Computed values

We ran r2SCAN+D3(BJ)-ATM on InOCl (indium oxide chloride) in Fddd and found that its calculated Eg^dir is 0.279 eV.

We ran PBE0 on Ca3P2 (tricalcium diphosphide) in P-3m1 (+1% uniaxial deformation along [11-20]) and found that its calculated Eg^dir is 2.928 eV.

We ran GW (G₀W₀@PBE) on TiSiC2 in P3m1 (-2% uniaxial deformation along [0001]) and found that its calculated Eg^dir is 1.796 eV.

When Zn3SSeTe in Cm (-2.4% strain along [010], no Poisson relaxation) is calculated with PBEsol+D3(BJ), the calculated Eg^dir is 0.852 eV.

We ran HSE06@PBE on Ir2MgO4 in Fd-3m ((001) plane strained biaxially by +3%) and found that its calculated Eg^dir is 2.469 eV.

We ran HSE06@PBE on ordered In0.5Al1.5O3 in R32 and found that its calculated Eg^dir is 5.540 eV.

We ran PBE0@PBE on elpasolite caesium silver indium chloride ((001) plane strained biaxially by +4.5%) and found that its calculated Eg^dir is 3.005 eV.

We ran AM05 on K2Te (dipotassium telluride) in Fm-3m (under +2.25% shear between [001] and [110]) and found that its calculated Eg^dir is 2.297 eV.

When SiGe5N8 in Pm is calculated with rev-vdW-DF2, the calculated Eg^dir is 2.167 eV.

We ran PBE0@PBE on TaAgS3 in R3c and found that its calculated Eg^dir is 2.599 eV.

When Bi2Sn2Pb4O13 in Imm2 is calculated with GGA-PBE, the calculated Eg^dir is 1.422 eV.

When NaNbO3 in R3c is calculated with HSEsol, the calculated Eg^dir is 4.154 eV. As measured, NaNbO3 (Pbcm) has a smallest direct gap of 4.45 eV (295 K, spectroscopic ellipsometry).

When BaTi2O5 in C2 is calculated with PBE0, the calculated Eg^dir is 4.832 eV.

We ran GW (G₀W₀@PBE) on YAl3N4 in Pm and found that its calculated Eg^dir is 4.122 eV.

We ran HSE06@PBE on CaNa2OF2 in P4/mmm (+0.5% uniaxial deformation along [001]) and found that its calculated Eg^dir is 3.780 eV.

When ordered Sn0.5Si0.5O2 in Cmmm (under +3.6% shear between [100] and [001]) is calculated with r2SCAN+D3(BJ), the calculated Eg^dir is 2.574 eV.